First-principles data

At the PBEsol level, AlMoNbTi in P4mm, #99 shows a lowest optical phonon at the zone centre (negative if imaginary) of 156.8 cm⁻¹. According to HSE06, Ga<sub>2</sub>Na<sub>2</sub>Se<sub>3</sub>Te in C2, #5 has an energy of formation of -0.91 eV per atom. At the optPBE-vdW level, CuLaAs in P6<sub>3</sub>/mmc, #194 shows an energy of formation of -0.94 eV per atom. According to LDA, BaLiAs in P-6m2, #187 has a calculated band gap of 0.44 eV. In the lab, SnNi2Zr2 (P4/mbm) shows a volume of 17.05 Å³/atom (diffraction). According to AM05, SnNi<sub>2</sub>Zr<sub>2</sub> in Cmmm, #65 has a volume of 17.1 Å³ per atom. At the r2SCAN level, BiCu<sub>2</sub>Ca<sub>2</sub>As in P-6m2, #187 shows a density of 6.065 g/cm³, a mean distance to the nearest neighbour of 2.741 Å, a lattice constant a of 4.374 Å, a lattice constant c of 8.118 Å and a mean distance from the Bi site to its 3 nearest neighbours of 2.525 Å. According to PBEsol, Sc<sub>2</sub>Ca<sub>3</sub>O<sub>7</sub> in I4/mmm, #139 (remark: without LO-TO splitting) has a top optical phonon of 625 cm⁻¹. According to PBEsol, PtBiTe in Pmn21 has a volume of 25.8 Å³ per atom. According to PET-OMat-S (machine-learned potential), Rh<sub>3</sub>TiSc<sub>2</sub> in P4/mmm, #123 has a volume of 16.3 Å³ per atom. According to r2SCAN, AlNaPH in P6<sub>3</sub>mc, #186 (at a pressure of 7.5 GPa) has a static permittivity of 8.1. According to WC, TiHf<sub>3</sub>C<sub>2</sub>N<sub>2</sub> in P4mm, #99 has a density of states within about 0.2 eV of the Fermi level of 0.241 states/eV per atom. According to r2SCAN, ZnCdMg<sub>2</sub>Se<sub>4</sub> in P-42m, #111 has a mean electron mass of 0.17 electron masses. At the r2SCAN level, IrLa<sub>2</sub>Ca in R3m, #160 shows a volume of 37.9 Å³ per atom. According to revTPSS, Al<sub>3</sub>Ru<sub>2</sub> in I4/mmm, #139 has a volume of 13.5 Å³ per atom. At the LDA level, Bi<sub>2</sub>O<sub>2</sub>Te in I4/mmm, #139 (+1.6% equibiaxial strain in (001), other strain components zero) shows a density of states within about 0.2 eV of the Fermi level of 0.074 states/eV per atom. According to HSE06, GaInAu<sub>2</sub>O<sub>4</sub> in Pmma, #51 has a calculated smallest direct gap of 1.027 eV. According to PET-OMat-S (machine-learned potential), Ga<sub>4</sub>Ag<sub>4</sub>Sc<sub>3</sub>Zr in C2/m, #12 has a shear modulus (Hill average) of 40.97 GPa, a Young's modulus (Hill average) of 105.7 GPa, a highest zone-centre vibration of the computed cell of 242.9 cm⁻¹, an energy of mixing from ScAgGa and ZrAgGa in the P63/mmc structure of 0.869 meV/atom, a Poisson's ratio (Hill average) of 0.290 and a longitudinal speed of sound in a polycrystal of 4.474 km/s. According to r2SCAN, CaMnF6 in R-3m has a volume of 11.5 Å³ per atom. At the PBEsol level, Ga<sub>2</sub>Ag<sub>2</sub>S<sub>3</sub>Te in C2, #5 (+0.75% isotropic strain within the (010) plane) (remark: without LO-TO splitting) shows a top optical phonon of 334 cm⁻¹. At the Stillinger-Weber (force field) level, Hg<sub>3</sub>S<sub>2</sub>Se in P31m, #157 shows a shear modulus (Hill average) of 22.25 GPa, a Young's modulus (Hill average) of 59.65 GPa, an elastic constant C11 of 93.79 GPa, an elastic constant C12 of 49.04 GPa, an elastic constant C13 of 44.30 GPa and an elastic constant C33 of 98.16 GPa. According to BEEF-vdW, Ag<sub>3</sub>NbMg<sub>2</sub> in P4/mmm, #123 (constrained to the Mg<sub>2</sub>NbPd<sub>3</sub> lattice) has a density of states within about 0.2 eV of the Fermi level of 0.460 states/eV per atom. At the HISS level, SnPb<sub>5</sub>Te<sub>6</sub> in C2/m, #12 shows a calculated band gap of 0.99 eV. Experiment gives unstrained GeO2 (rutile, P42/mnm) an optical gap of 5.35 eV (direct-allowed transition). At the GW (G0W0@r²SCAN) level, beta-cristobalite-type GeO2 in I-42d (+1% biaxial strain in the (001) plane) shows a calculated band gap of 6.86 eV. At the PBEsol level, CuInLa<sub>2</sub>Si<sub>2</sub> in P-6m2, #187 (constrained to the La<sub>2</sub>AgCuSi<sub>2</sub> lattice) shows a density of states within about 0.2 eV of the Fermi level of 0.709 states/eV per atom, a Drude plasma energy (mean over directions) of 2.652 eV, a Drude plasma energy (in the basal plane) of 2.746 eV, a resistivity times mean free path, ρλ (mean over directions) of 20.19 10⁻¹⁶ Ω m² and a resistivity times mean free path, ρλ (in the basal plane) of 21.27 10⁻¹⁶ Ω m².